Ti$_{4}$RhCu in Cmmm | PET-MAD-S 1.6 (machine-learned potential) | energy of formation -0.40 eV per atom
La$_{2}$InTe in R-3m | HSE06 (remark: doubtful: it includes the strain energy of another functional's geometry) | energy of formation -1.16 eV per atom
In$_{4}$GaAlAs$_{6}$ in Cm | r2SCAN | hole mass (harmonic mean over directions) 0.083 m_e
murchisite (Cr5S6) in P-31c | HSE06 (remark: not the ground state) | largest spin moment on one atom 3.777 μB [measured: ordered moment = 2.75 μB (for Cr, 4.2 K, Cr IV site)]
MnFeZn4 in Immm, +2.25% shear strain between [100] and [001] | PBEsol | net moment 0.86 μB per atom
Sc5HfN6 in C2/m | PET-OMAD-S (machine-learned potential) | bulk modulus 200 GPa
FeCo$_{2}$Sn in P4/mmm, under biaxial strain of +1.6% in the (001) plane, other dimensions fixed | PBEsol+SOC | net moment 1.34 μB per atom [measured: FeCo2Sn (Fm-3m): saturation moment per atom = 1.295 μB (film, 5 K, magnetometry)]
LiGaCl$_{4}$ in I-4, under 0.5 GPa | r2SCAN (remark: doubtful: two programs disagree under PBEsol) | volume 25.1 Å³ per atom
Cs$_{2}$ZnSi in Cmcm | optB88-vdW (remark: doubtful) | mean electron mass 0.44 electron masses
Sr4As2ClBr in Imma | PET-MAD-S 1.6+D3(BJ) (machine-learned potential) | bulk modulus 35 GPa
BaCeAuTe$_{3}$ in Cmcm | r2SCAN | net moment 0.17 μB per atom
C$_{5}$P$_{4}$ in R3c | BEEF-vdW | volume 27.6 Å³ per atom
Pd$_{2}$PtC$_{2}$ in C2, lattice fixed to that of Pd$_{2}$PtB$_{2}$ | HSE06 | calculated band gap 0.00 eV
ScInPbI$_{6}$ in P312 | PBEsol | bulk modulus 15 GPa
BaLuMn$_{2}$O$_{6}$ in P4/mmm | PBEsol | reflectance at 589 nm 15.72 % | refractive index at 589 nm 2.009 | extinction coefficient at 589 nm 0.693 | refractive index at 193 nm 2.215 | extinction coefficient at 193 nm 1.073 | lowest optical phonon at the zone centre (negative if imaginary) -109.0 cm⁻¹
ZrIrAs in P-43m | PBEsol | density of states within about 0.4 eV of the Fermi level 0.537 states/eV per atom | shear modulus (Hill average) 37.35 GPa | Young's modulus (Hill average) 103.1 GPa | highest zone-centre vibration of the computed cell 274.1 cm⁻¹ | energy relative to the F-43m order 395.5 meV/atom | Poisson's ratio (Hill average) 0.380
Pd2FeCo in Imm2 | HSE03 | calculated band gap 0.00 eV
CrPd$_{6}$Au$_{2}$ in C2/m | MACE-MPA-0 (machine-learned potential) | volume 15.9 Å³ per atom
2H-CuGaO2 in P63/mmc, +2% uniaxial strain along [0001] | r2SCAN0 | calculated smallest direct gap 4.725 eV [measured: unstrained CuGaO2 (Pna21): band gap = 1.47 eV (powder, diffuse reflectance absorption edge)]
Nb$_{4}$GaC$_{3}$ in P6$_{3}$/mmc, biaxially strained by +0.8% in the (0001) plane | r2SCAN | lattice constant a 3.178 Å | lattice constant c 23.77 Å | density 7.623 g/cm³ | mean distance to the nearest neighbour 2.284 Å | shortest distance from Nb to its first shell of neighbours 2.173 Å | longest distance from Nb to its first shell of neighbours 2.268 Å
Sc$_{3}$Ti$_{3}$P$_{2}$As$_{3}$Sb in Cm, lattice fixed to that of Y$_{3}$Sc$_{3}$P$_{2}$As$_{3}$Sb | PBEsol | density of states within about 0.4 eV of the Fermi level 0.584 states/eV per atom
Au₆CeSi₂ in P4/mmm | PBEsol+SOC (remark: doubtful) | density of states within about 0.2 eV of the Fermi level 1.047 states/eV per atom
CF$_{4}$ in C2/c | r2SCAN+D3(BJ) | mean electron mass 0.67 electron masses
Hf$_{3}$Pd$_{2}$Sn$_{3}$ in P-62m | PET-MAD-S 1.6 (machine-learned potential) | elastic constant C44 54.88 GPa | Poisson's ratio (Hill average) 0.298 | longitudinal speed of sound in a polycrystal 4.014 km/s | transverse speed of sound in a polycrystal 2.152 km/s | elastic Debye temperature 262.2 K